Simulation summary

When unstrained BP (zinc blende, F-43m) is measured, the highest zone-centre phonon is 794 cm⁻¹ (300 K, Raman scattering). Within DFT (PBEsol), wurtzite boron phosphide (+0.8% uniaxial strain along [11-20]) (remark: without LO-TO splitting) is found to have a highest Γ-point phonon frequency of 805 cm^-1.
Within PET-MAD-S 1.6 (machine-learned potential), orthorhombic Pb3SnS2Se2 (space group No. 65) (remark: without LO-TO splitting) is found to have a highest Γ-point phonon frequency of 215 cm^-1.